scacchite (MnCl2), ultrathin sheet, 2 layers
functional: DFT-LDA
remark: not the ground state
largest single-site spin moment (m_max): 4.325 Bohr magnetons

(11-20)-oriented In5NP2As2 surface in No. 160, 8.3 Å film
functional: GGA-PBE
ionization potential: 5.14 eV

(110)-oriented B2 MgPd surface, 11.3 Å film
functional: MACE-MPA-0 (machine-learned potential)
γ_surf: 1.07 J m⁻²

(100)-oriented CaMnSn surface in No. 129, 8.9 Å film
functional: r²SCAN
remark: not the ground state
mean density of states in a window of roughly ±0.2 eV centred on EF: 0.690 states/eV per atom
spin polarization P close to the Fermi level: -23.83 %
largest single-site spin moment (m_max): 3.945 Bohr magnetons

YAl2 in No. 227, substitutional Si on the Al site, 1 in 16
functional: DFT-LDA
energy of substitution: -0.11 eV

RhIrO4 in No. 31, substitutional N on the O site (next to 3 Rh), 12.5% N
functional: GGA-PBE
mean density of states in a window of roughly ±0.4 eV centred on EF: 0.438 states/eV per atom

YSc2In3N6 in P3m1, C substituting for N (site 1 of 6), 1 in 18
functional: GGA-PBEsol
a-axis length: 3.304 Å
unit-cell edge length c: 15.82 Å
mean distance between the dopant and its 6 nearest neighbours: 2.338 Å
volume change per atom: 0.647 %

(001)-oriented NiH surface in No. 225, 7.4 Å film
functional: PW91
remark: doubtful
mean density of states in a window of roughly ±0.2 eV centred on EF: 0.536 states/eV per atom

(100)-oriented GaPO4 surface in No. 82, 7.4 Å film
functional: SCAN
remark: doubtful: it includes the strain energy of another functional's geometry
γ_surf: 1.04 J m⁻²

ordered Mg0.5Zn0.5O in No. 156, neutral missing Zn atom (site 1 of 2), 32-atom cell
functional: GGA-PBE
total magnetic moment per cell: 1.969 Bohr magnetons
largest single-site spin moment (m_max): 0.352 Bohr magnetons

Hf4TaVNb2N8 in No. 42
functional: DFT-LDA
computed band-gap energy: 0.00 eV

(11-20)-oriented In2PBi surface in No. 160, 4.4 Å film
functional: GGA-PBEsol
EA: 3.55 eV

CsCl-type NiAl
functional: GGA-PBE
remark: doubtful: it includes the strain energy of another functional's geometry
formation energy per atom: -0.66 eV per atom
observed: formation enthalpy -28.3 kcal/mol (CsCl type, 298 K)

V3Co2NiSi3 in P3m1, Pd substituting for Ni, 1 in 4
functional: GGA-PBE
energy of substitution: 0.65 eV

GaSBr in No. 59, ultrathin sheet, 1 layer
functional: rev-vdW-DF2
mean nearest-neighbour distance: 2.464 Å
thickness excluding van der Waals radii: 5.610 Å
a-axis length: 3.548 Å
lattice constant b: 5.031 Å

AlBN2 in No. 115, substitutional Pb on the Al site, 1 in 8
functional: r²SCAN
computed max. energy gap near EF: 2.226 eV
computed electronic gap between occupied and empty levels: 0.555 eV

HfGeTe4 in No. 36
functional: PBE+D3(BJ)
a-axis length: 3.965 Å
lattice constant b: 15.57 Å
unit-cell edge length c: 10.88 Å
density ρ: 7.533 g/cc
mean nearest-neighbour distance: 2.739 Å
mean bond length at the Ge site for 4-fold coordination: 2.720 Å
observed: a = 3.979, b = 15.953, c = 10.973 Å (290 K, diffraction, on the paper's own axes), density 7.35 g/cm³ (orthorhombic, 113 K, X-ray density)

α-Ti in P63/mmc, neutral C interstitial, 36-atom cell
functional: DFT-LDA
mean density of states in a window of roughly ±0.4 eV centred on EF: 1.213 states/eV per atom

ScGaAl2N4 in Pm, Cd substituting for Al (site 2 of 2), 1 in 8
functional: mBJ
total magnetic moment per cell: 1 Bohr magnetons
largest single-site spin moment (m_max): 0.370 Bohr magnetons

(001)-oriented MnP-type NiGe surface, 11.5 Å film
functional: GGA-PBEsol
mean density of states in a window of roughly ±0.2 eV centred on EF: 0.460 states/eV per atom

(010)-oriented LaYO3 surface in No. 11, 3.7 Å film
functional: vdW-DF-C09
γ_surf: 1.30 J m⁻²

ordered MoSe1.5Te0.5, ultrathin sheet
functional: r²SCAN
harmonic mean of the directional hole effective masses: 0.636 m_e

HfZrTiN3 in Imm2
functional: GGA-PBEsol
mean density of states in a window of roughly ±0.2 eV centred on EF: 0.390 states/eV per atom

InCu2Sb in P-6m2, (11-20) surface, 10.5 Å film
functional: GGA-PBE
mean nearest-neighbour distance: 2.605 Å
separation of the film's two opposite outermost atomic planes: 8.453 Å
smallest interatomic separation: 2.492 Å